EAM (force field) predicts that bcc Au has a volume of 16.7 Å³/atom. Measurements on Au (Fm-3m) find a volume of 16.96 Å³/atom (diffraction). PBEsol predicts that a nanosheet of PbO (+1% uniaxial strain along a shortest lattice vector) has a lowest optical phonon at the zone centre (negative if imaginary) of 52.40 cm⁻¹. PBEsol+U predicts that sulvanite-type Cu3VTe4 (space group P-43m) (remark: without LO-TO splitting) has a highest zone-center phonon frequency of 295 cm-1. PBEsol gives a sheet of GeSb2Te4 (-1% biaxial strain in its plane) (remark: doubtful) an electron affinity of 4.03 eV. PBEsol gives LaFeNi4 (space group P-6m2) (-1.2% biaxial strain in the (11-20) plane) a volume of 13.7 Å³/atom. revPBE predicts that La2PdNiGa4 (space group Amm2) has a formation energy of -0.67 eV/atom. PBEsol predicts that ordered PbS0.5Se0.5 (space group P4/mmm) (+2% uniaxial strain along [001], other dimensions held) has a mean distance to the nearest neighbour of 3.004 Å, a shortest distance from S to its first shell of neighbours of 3.004 Å and a longest distance from S to its first shell of neighbours of 3.062 Å. MACE-MPA-0 (machine-learned potential) gives SnGeSeTe (space group R3m) (+3% uniaxial strain along [0001], other dimensions held) a lowest optical phonon at the zone centre (negative if imaginary) of 52.88 cm⁻¹. revPBE predicts that WReO6 (space group P4/mmm) has a density of states within about 0.2 eV of the Fermi level of 0.168 states/eV per atom, a shear modulus (Hill average) of 125.8 GPa, a Young's modulus (Hill average) of 321.5 GPa, an elastic constant C11 of 633.6 GPa, an elastic constant C12 of 45.95 GPa and an elastic constant C13 of 47.17 GPa. PBE+D3 gives Cs2CuInBr6 (space group I4/mmm) (+1.5% biaxial strain in the (110) plane) a hole mass (harmonic mean over directions) of 0.977 m_e. LDA predicts that SrZrO2Br2 (space group P4mm) has a mean electron effective mass of 0.88 m_e. PET-MAD-S 1.6 (machine-learned potential) predicts that InAlSbAs (space group Pmm2) has a shear modulus (Hill average) of 26.12 GPa, a Young's modulus (Hill average) of 67.46 GPa, a Poisson's ratio (Hill average) of 0.291, a Vickers hardness (empirical estimate) of 3.945 GPa, a longitudinal speed of sound in a polycrystal of 4.255 km/s and a transverse speed of sound in a polycrystal of 2.310 km/s. HSE06 gives a sheet of WSeTe (remark: doubtful) an electron affinity of 3.94 eV. SevenNet-l3i5 (machine-learned potential) gives Nb2VCN2 (space group I4mm) an elastic constant C44 of 68.54 GPa, a Poisson's ratio (Hill average) of 0.308, a longitudinal speed of sound in a polycrystal of 7.571 km/s, a transverse speed of sound in a polycrystal of 3.989 km/s and an elastic Debye temperature of 605.7 K. PET-MAD-S 1.6 (machine-learned potential) gives defect chalcopyrite CdGa2S4 a volume of 22.8 Å³/atom. When it is measured, the volume is 22.37 Å³/atom (diffraction). LDA gives MnFe2Co4Ni5 (space group Pmm2) a density of states within about 0.4 eV of the Fermi level of 1.138 states/eV per atom, a spin polarisation near the Fermi level of -23.12 % and a largest spin moment on one atom of 2.666 μB.